DFT results

AsOF in Pna21 by r2SCAN+D3(BJ) -> c 4.325 Å, volumetric mass density 3.641 g/cm³, mean nearest-neighbor separation 1.770 Å
hexagonal La3Rh2In3 in P-62m, no. 189 by PET-OMAD-S (machine-learned potential) -> formation energy from the elements -0.68 eV/atom
rhombohedral ZnHfS3 in R-3c, no. 167 by r2SCAN+D3(BJ)-ATM -> low-frequency dielectric constant 34.1
orthorhombic WAlO4 in Cmmm, no. 65, +3.6% equibiaxial strain in (010) by HSE06 (remark: without LO-TO splitting) -> highest phonon wavenumber at q = 0 (without LO–TO splitting) 836 cm^-1
orthorhombic Sr3PbO4 in Amm2, no. 38 by HSE06 -> formation energy from the elements -2.31 eV/atom
O1-NiO2 in P-3m1, +1.6% uniaxial strain along [1-100] by HSE06+D3 -> volume per atom 10.2 Å3/atom
rhombohedral VRuCoSi3 in R3m, no. 160, at p = 6 GPa by LDA -> density of electronic states g(E) within roughly 0.2 eV on either side of the Fermi level 0.711 states/eV per atom
BaSiF6 in Fm-3m by r2SCAN+D4 (remark: without LO-TO splitting) -> highest phonon wavenumber at q = 0 (without LO–TO splitting) 710 cm^-1
cubic ordered ScRhTe0.25S0.75 in P-43m, no. 215 by PBEsol -> transverse wave speed cT in a polycrystalline solid 2.474 km/s, Debye temperature (elastic) 318.6 K
rhombohedral ZnPb3S3Se in R3m, no. 160 by PBEsol -> lowest optical-branch frequency at the BZ center (negative for an imaginary mode) 32.40 cm^-1
hexagonal HgTe in P63/mmc, no. 194, keeping the PbTe lattice by PBEsol -> density of electronic states g(E) within roughly 0.2 eV on either side of the Fermi level 0.607 states/eV per atom, average vF 4.930 10⁵ m/s
cubic TiS2 in Pa-3, no. 205 by r2SCAN -> volumetric mass density 3.443 g/cm³, mean nearest-neighbor separation 2.459 Å, lattice constant a 6.000 Å, mean distance d_avg of the 6 nearest atoms from the Ti site 2.459 Å [expt.: TiS2 (C6, P-3m1): density 3.27 g/cm³]
hawleyite (CdS), +1% strain applied along the [001] axis by LAK -> computed energy band gap 1.73 eV [expt.: unstrained CdS (sphalerite, F-43m): band gap 2.42 eV (298 K)]
monoclinic W2NbS3Se3 in Cm, no. 8 by rVV10 -> volume per atom 20.3 Å3/atom
rhombohedral MgAl2S4 in R-3m, no. 166 by r2SCAN+D3(BJ) (remark: doubtful: two programs disagree under rev-vdW-DF2) -> c-axis κ_lat at 300 K 2.005 W/(m K)
trigonal ordered Mg0.5Cd0.5S0.5Se0.5 in P3m1, no. 156 by AM05 -> computed energy band gap 1.32 eV
LaLu2F3At6 in Cm by BEEF-vdW -> formation energy from the elements -2.29 eV/atom
trigonal PbCd2SeTe2 in P3m1, no. 156, keeping the PbGe2SeTe2 lattice by LDA -> density of electronic states g(E) within roughly 0.2 eV on either side of the Fermi level 0.181 states/eV per atom
chalcopyrite ZnGeAs2 in I-42d, -3% uniaxial strain along [100] by SevenNet-0 (machine-learned potential) -> volume per atom 23.4 Å3/atom [expt.: unstrained ZnGeAs2 (I-42d): volume 22.40 Å³/atom (diffraction)]
trigonal Ga2AlAsSb2 in P3m1, no. 156, +2.25% uniaxial deformation along [0001], cell otherwise fixed by r2SCAN -> density of electronic states g(E) within roughly 0.2 eV on either side of the Fermi level 0.020 states/eV per atom, strain energy per atom 5.065 meV atom⁻¹, stress along the uniaxial loading direction (positive for tension) 2.621 GPa
monoclinic SrAgI2Br in C2, no. 5 by HSE06 -> volume per atom 37.1 Å3/atom
Ba2OsBiO6 in R-3, -1.5% uniaxial strain along [1-100] by B3LYP (remark: not the ground state; doubtful: the cells may differ in a second way, such as a distortion that only some of them made, so their differences needn't come from the stated change) -> strain energy per atom 0.069 meV atom⁻¹, stress along the uniaxial loading direction (positive for tension) -0.398 GPa
monoclinic ordered Sr0.5Ca0.5O2 in C2, no. 5, -3% equibiaxial strain in (001) by r2SCAN-L -> volume per atom 13.5 Å3/atom
tetragonal ordered Mg0.5Zn0.5O in I-42d, no. 122 by HSE06 -> highest Γ-point phonon frequency of the simulation cell 551.8 cm^-1